Calculated properties

compound, symmetry, system, theory, remark, calculated lowest direct band-gap energy E_dir [eV], expt.
ordered RhBiSe0.75S0.25, "R3, No. 146", +0.8% uniaxial strain along [11-20], HSE06, -, 1.118, -
WAlO4, "C2/m, No. 12", +1% biaxial strain in the (001) plane, MVS, -, 1.768, -
vacancy-ordered double perovskite Rb2SnCl6, Fm-3m, -2% uniaxial strain along [001], evGW0@r²SCAN, -, 5.718, "unstrained Rb2SnCl6 (Fm-3m): optical gap = 4.42 eV (powder, diffuse reflectance)"
In3GaP2As2, Amm2, +1.12% shear strain between [100] and [010], PBEsol, doubtful: the gap is so narrow that the bands may be crossed or inverted, 0.018, -